First-principles data

1. Ga2AlSb3 (Imm2): HSE06@PBE calculated direct band gap 1.144 eV
2. YIn3Al4O12 (R3): MACE-MPA-0 (machine-learned potential) V/N 11.1 Å^3/atom
3. ferroelectric LN (R3c): PBEsol formation enthalpy -2.71 eV per atom [expt.: formation enthalpy = -1338 kJ/mol]
4. BiVO4 (BVO) (P4/nbm), (100) facet, film thickness 8.4 Å: PBE calculated direct band gap 1.494 eV
5. Ta3Ti (Cmmm), (010) surface, 7.0 Å film: LDA work function Φ 4.43 eV
6. K2PtC2 (P-3m1), (11-20) surface, 5.2 Å film: r2SCAN ionization potential 1.24 eV
7. TaNbCN(010) surface (Cm), film thickness 7.5 Å: PBE average nearest-neighbor distance 2.138 Å, film thickness measured between the outermost atomic centers 5.814 Å, shortest interatomic distance 2.009 Å
8. WO3 (tungsten(VI) oxide) (Cmmm), neutral W vacancy, 32-atom supercell at +0.75% (110) epitaxial strain: PBEsol mean outward relaxation of the nearest neighbours around the defect -0.029 Å, largest displacement of a host atom 0.202 Å
9. Y2BiO2 (I4/mmm), neutral C interstitial, biaxially strained by -0.75% in the (001) plane (ordered-cell indices), supercell of 25 atoms: PBEsol near-Fermi-level density of states (DOS, window half-width ≈ 0.4 eV) 0.240 states/eV per atom
10. WMoO6 (P4mm), neutral W vacancy, supercell size: 32 atoms: PBE total magnetization of the cell 3.998 μ_B, largest atomic spin magnetic moment 1.609 μ_B
11. Cu2GaAlO4 (P-3m1): PBE formation enthalpy -1.66 eV per atom
12. BN (boron nitride) (P-6m2), ultrathin sheet, 1 ML: r2SCAN+rVV10 calculated direct band gap 5.422 eV [expt.: BN (hexagonal layered, P63/mmc): smallest direct gap = 6.36 eV (film, 300 K, photocurrent excitation spectroscopy)]
13. Fe4Co (I4/mmm): WC net spin moment 2.26 μB per atom
14. Ta3CN2 (Ama2): PET-OMat-S (machine-learned potential) V/N 11.7 Å^3/atom
15. NiO (nickel(II) oxide) (R-3m): PBEsol largest atomic spin magnetic moment 1.261 μ_B [expt.: ordered moment = 2 μB (rhombohedral, for Ni, neutron diffraction)]
16. Al3B2P2As3 (R3m), (11-20) surface, 5.6 Å film: PBE work function Φ 4.81 eV